DFT-PBE run on orthorhombic perovskite BaTiO3, at a pressure of 3 GPa (remark: without LO-TO splitting) finished: maximum zone-center phonon frequency (no LO-TO splitting) = 531 cm-1 [experiment: BaTiO3 (Amm2) at ambient pressure: highest zone-centre phonon 532 cm⁻¹ (Raman scattering)]
DFT-PBE run on LiMgAuSn (space group F-43m), at the lattice parameters of LiMgPdSn (remark: without LO-TO splitting) finished: maximum zone-center phonon frequency (no LO-TO splitting) = 346 cm-1
PBE+D3(BJ) run on Se (space group P3_121), (0001) plane strained biaxially by +2%, remaining dimensions unchanged (remark: without LO-TO splitting) finished: maximum zone-center phonon frequency (no LO-TO splitting) = 204 cm-1 [experiment: unstrained Se (trigonal, P3121): highest zone-centre phonon 233 cm⁻¹ (vibrational spectroscopy)]
SevenNet-l3i5 (machine-learned potential) run on SnWO5 (space group I4mm) (remark: without LO-TO splitting) finished: maximum zone-center phonon frequency (no LO-TO splitting) = 964 cm-1
MACE-MPA-0 (machine-learned potential) run on Ti3NbC4 (space group R-3m) (remark: without LO-TO splitting) finished: maximum zone-center phonon frequency (no LO-TO splitting) = 708 cm-1
DFT (LDA) run on ordered HgS0.5Te0.5 (space group P3m1) (remark: without LO-TO splitting) finished: maximum zone-center phonon frequency (no LO-TO splitting) = 248 cm-1
DFT-PBE run on ordered Hf0.5Zr0.5C (space group R-3m), -1% biaxial strain parallel to (0001) (remark: without LO-TO splitting) finished: maximum zone-center phonon frequency (no LO-TO splitting) = 687 cm-1
PET-OMAD-S (machine-learned potential) run on InBN2 (space group P3m1) (remark: without LO-TO splitting) finished: maximum zone-center phonon frequency (no LO-TO splitting) = 1132 cm-1
DFT-PBE run on cubic CdS (space group F-43m), (001) plane strained biaxially by +3%, remaining dimensions unchanged (remark: without LO-TO splitting) finished: maximum zone-center phonon frequency (no LO-TO splitting) = 193 cm-1 [experiment: CdS (F-43m): highest zone-centre phonon 246 cm⁻¹ (film, 4.1 nm, 100 K, in situ resonant Raman)]
PBE+D3(BJ) run on SiSe2 (space group Ibam), (100) plane strained biaxially by +1.5%, remaining dimensions unchanged (remark: without LO-TO splitting) finished: maximum zone-center phonon frequency (no LO-TO splitting) = 487 cm-1 [experiment: unstrained SiSe2 (bulk chain structure of edge-sharing tetrahedra, Ibam): highest zone-centre phonon 515 cm⁻¹ (Raman)]
PET-OMAD-S (machine-learned potential) run on L10 TiGa (remark: without LO-TO splitting) finished: maximum zone-center phonon frequency (no LO-TO splitting) = 262 cm-1
SevenNet-l3i5 (machine-learned potential) run on GaAlNP (space group P3m1) (remark: without LO-TO splitting) finished: maximum zone-center phonon frequency (no LO-TO splitting) = 621 cm-1
DFT-PBEsol run on 6H-SiC (space group P6_3mc), relaxed from P63mc (remark: without LO-TO splitting) finished: maximum zone-center phonon frequency (no LO-TO splitting) = 931 cm-1 [experiment: SiC (3C (zinc blende), F-43m): highest zone-centre phonon 797.5 cm⁻¹ (292 K, FTIR reflectance)]
DFT-PBEsol run on ordered In0.5Ga0.5S, nanosheet (remark: without LO-TO splitting) finished: maximum zone-center phonon frequency (no LO-TO splitting) = 334 cm-1
DFT-PBEsol run on PtSi (space group P2_13) (remark: without LO-TO splitting) finished: maximum zone-center phonon frequency (no LO-TO splitting) = 308 cm-1
DFT-PBEsol run on ordered Hf0.5Ti0.5O2 (space group I-4m2), at a pressure of 10 GPa (remark: without LO-TO splitting) finished: maximum zone-center phonon frequency (no LO-TO splitting) = 732 cm-1